First-principles data

Experiment gives Ir2SrB2 (Fddd) a volume of 15.19 Å³/atom (diffraction). PET-OMat-S (machine-learned potential) predicts that Ir<sub>2</sub>SrB<sub>2</sub> in Fddd has an average volume per atom of 16 A^3/atom.
mBEEF gives Ni<sub>2</sub>GeSi in P4/nmm an average volume per atom of 12 A^3/atom.
hybrid DFT (HSE06) predicts that Ca2HfGeO6 in I4/m has an average volume per atom of 12 A^3/atom.
DFT (r2SCAN) gives W3MoO12 in Pmm2 (at 4 GPa) an average volume per atom of 14 A^3/atom.
r2SCAN+rVV10 gives C<sub>52</sub>H<sub>46</sub>S<sub>4</sub> in P-1 an average volume per atom of 10 A^3/atom.
DFT (r2SCAN) gives Pb<sub>4</sub>SbAsBr<sub>2</sub> in I-4m2 (ε<sub>biax</sub> = +3% in the (001) plane) an average volume per atom of 34 A^3/atom.
Experiment gives unstrained SnIr (P63/mmc) a volume of 19.05 Å³/atom (diffraction). BEEF-vdW predicts that NiAs-type SnIr (ε<sub>biax</sub> = +1.5% in the (11-20) plane) has an average volume per atom of 20 A^3/atom.
PET-MAD-S 1.6 (machine-learned potential) gives SnC8Si3 in P3m1 an average volume per atom of 10 A^3/atom.
DFT-PBEsol predicts that Y<sub>3</sub>C<sub>2</sub> in R-3m (ε<sub>biax</sub> = -0.8% in the (11-20) plane) has an average volume per atom of 20 A^3/atom.
SevenNet-0 (machine-learned potential) gives Ru3PtAl4 in Pmmm an average volume per atom of 14 A^3/atom.
DFT-PBEsol gives NiPtCoFe in Pmmm (ε<sub>biax</sub> = -0.5% in the (001) plane) an average volume per atom of 12 A^3/atom.
r2SCAN-L gives InAu<sub>6</sub>Sr<sub>2</sub> in Fm-3m (P = 1.5 GPa) an average volume per atom of 24 A^3/atom.
rev-vdW-DF2 gives Sn<sub>3</sub>TiS<sub>8</sub> in P3m1 (-2% [1-100] uniaxial strain) an average volume per atom of 22 A^3/atom.
DFT (r2SCAN) gives PdCoPt<sub>6</sub>Fe<sub>8</sub> in P-1 (P = 20 GPa) an average volume per atom of 13 A^3/atom.
AM05 gives BiTlF6 in R-3 an average volume per atom of 18 A^3/atom.
DFT-PBEsol predicts that Al<sub>4</sub>NiCoRu<sub>2</sub> in P4mm has an average volume per atom of 12 A^3/atom.
DFT (r2SCAN) predicts that Nb<sub>2</sub>La<sub>5</sub>O<sub>12</sub> in C2/m (+0.75% [100] uniaxial strain) has an average volume per atom of 16 A^3/atom.
DFT (r2SCAN) gives Pd<sub>2</sub>Ge in P4/nmm (ε<sub>biax</sub> = +2.4% in the (001) plane) an average volume per atom of 16 A^3/atom.
PET-MAD-S 1.6 (machine-learned potential) predicts that KRbP<sub>6</sub> in P4/mcc has an average volume per atom of 33 A^3/atom.
hybrid DFT (HSE06) predicts that Co<sub>5</sub>Rh in P-62m (remark: doubtful: it relaxed to a cell whose proportions differ from the given one's by over 8%) has an average volume per atom of 12 A^3/atom.
vdW-DF gives Ga<sub>2</sub>Zn<sub>2</sub>Ca<sub>2</sub>Ba in R-3m an average volume per atom of 28 A^3/atom.
DFT-PBEsol predicts that AlInS<sub>3</sub> in P6<sub>3</sub>/mmc (ε<sub>biax</sub> = -1% in the (10-10) plane) has an average volume per atom of 20 A^3/atom.
DFT (r2SCAN) predicts that Sn<sub>3</sub>Pb<sub>4</sub>Se<sub>7</sub> in R3m has an average volume per atom of 29 A^3/atom.
DFT-PBEsol gives Al<sub>3</sub>GaPd<sub>4</sub>La<sub>2</sub> in P-4m2 an average volume per atom of 19 A^3/atom.
DFT (r2SCAN) predicts that Al<sub>4</sub>Cu<sub>3</sub>NiTa<sub>4</sub> in Amm2 (P = 10 GPa) has an average volume per atom of 14 A^3/atom.
PET-OMat-S (machine-learned potential) predicts that Mo<sub>3</sub>NbTa<sub>2</sub> in P4/mmm has an average volume per atom of 17 A^3/atom.
DFT-PBEsol gives defect chalcopyrite Al<sub>2</sub>CdTe<sub>4</sub> in I-4 an average volume per atom of 32 A^3/atom.
PET-OMat-S (machine-learned potential) gives InAlZr<sub>4</sub> in Pm an average volume per atom of 22 A^3/atom.
As measured, Mg2PN3 (Cmc21) has a volume of 10.87 Å³/atom (diffraction). GAM predicts that Mg<sub>2</sub>PN<sub>3</sub> in Cmc2<sub>1</sub> has an average volume per atom of 11 A^3/atom.
PET-OMat-S (machine-learned potential) gives Al<sub>2</sub>Co<sub>4</sub>Si<sub>3</sub>Ge in Cm an average volume per atom of 13 A^3/atom.
DFT (r2SCAN) predicts that MoNbSi<sub>2</sub>C<sub>4</sub> in P3m1 (P3m1-ordered, unlike-pair fraction 30%) has an average volume per atom of 12 A^3/atom.
SevenNet-0 (machine-learned potential) predicts that CoCuSn in I4mm (at 8 GPa) has an average volume per atom of 14 A^3/atom.